orthorhombic Mg3 S4 Sr1 (space group Cmmm)
functional: PBEsol+D3
volume: 19.5 Å³/atom

rutile VO2 (space group P42/mnm), -1% uniaxial strain along [110]
functional: PET-OMat-S (machine-learned potential)
remark: doubtful: it relaxed to a cell whose proportions differ from the given one's by over 8%
volume: 10.2 Å³/atom
experiment: unstrained VO2 (P42/mnm): volume 9.77 Å³/atom (diffraction)

tetragonal Ag1 Mg1 Sn2 Sr1 (space group I$\bar{4}$m2), -3% uniaxial strain along [001]
functional: SevenNet-l3i5 (machine-learned potential)
volume: 27.1 Å³/atom

rhombohedral Al5 W1 (space group R32), +3.6% uniaxial strain along [1-100]
functional: HISS
volume: 15.3 Å³/atom

rhombohedral Li2 O6 Si1 Te1 (space group R3)
functional: r²SCAN+rVV10
volume: 9.7 Å³/atom

orthorhombic As1 Pd1 Sb1 (space group Pmn2$_1$), -0.8% biaxial strain in the (001) plane
functional: SevenNet-0 (machine-learned potential)
remark: doubtful: it relaxed to a cell whose proportions differ from the given one's by over 8%
volume: 21.7 Å³/atom

tetragonal Ag1 Au1 Pt1 Y1 (space group I$\bar{4}$m2)
functional: r²SCAN+rVV10
volume: 18.4 Å³/atom

triclinic Ag1 Cu1 Ge1 Hg1 S3 Te1 (space group P1)
functional: r²SCAN
volume: 23.4 Å³/atom